Simulation summary

r2SCAN+rVV10 predicts that Mg(OH)2·H2O (No. 1) has a ρ_calc of 1.97 g/cm^3 and a crystal binding energy relative to isolated atoms of 4.03 eV atom⁻¹.
DFT-r2SCAN gives half-Heusler LiCdAs (F-43m) (no spin) a G of 34 GPa and an E of 84 GPa.
In experiments on Br3Fe (phase not stated), the density is 4.5 g/cm³ (298 K, hexagonal crystals). r2SCAN+U+rVV10 predicts that Br3Fe (No. 58) has a ρ_calc of 4.75 g/cm^3 and a signed distance to the hull of all other phases (positive above) of 59 meV atom⁻¹.
DFT-r2SCAN predicts that In2NiTe4 (No. 87) has a bulk elastic modulus of 22 GPa.
r2SCAN+rVV10 gives KOsF6 (R-3) a computed lowest direct bandgap of 2.25 eV.
DFT-PBE gives K2NaFeF6 (Fm-3m) a maximum local magnetic moment of 3.92 μ_B, a saturation magnetization of 0.00 T and a magnetic energy difference ΔE = E_other − EFM (lowest-energy other order) of -2 meV per magnetic atom.
DFT-HSE06 gives La2Lu4O9 (No. 12) a total magnetic moment per atom of 0.00 μB/atom.
DFT-HSE06 predicts that F4KTl (No. 123) has a computed band gap of 3.95 eV.
r2SCAN+rVV10 gives Li2VO3Cl (P21/m) an E_f of -2.40 eV atom⁻¹.
When Cu2GdSi2 (I4/mmm) is measured, the ordered moment is 7.2 μB (for Gd, give or take 0.4, at 2 K). DFT-PBE predicts that Cu2GdSi2 (No. 139) has a maximum local magnetic moment of 6.97 μ_B, a saturation magnetization of 0.00 T, an absolute DOS spin polarization at EF of 0.0 % and a magnetic energy difference ΔE = E_other − EFM (lowest-energy other order) of -1 meV per magnetic atom.
r2SCAN+rVV10 gives GeO3Pd (No. 51) an E_f of -1.21 eV atom⁻¹.
DFT-r2SCAN gives CaLu4N4O (No. 139) a total magnetic moment per atom of 0.00 μB/atom.
r2SCAN+U gives O8V7 (No. 38) an E_f of -2.25 eV atom⁻¹.
r2SCAN+rVV10 gives Cd3K8Li8S11 (No. 160) an E_f of -1.30 eV atom⁻¹.
DFT-r2SCAN gives La3NbSb5 (No. 189) (without spin polarization) an E_f of -1.07 eV atom⁻¹.
r2SCAN+U predicts that F7Ni2 (No. 8) has a computed lowest direct bandgap of 0.99 eV.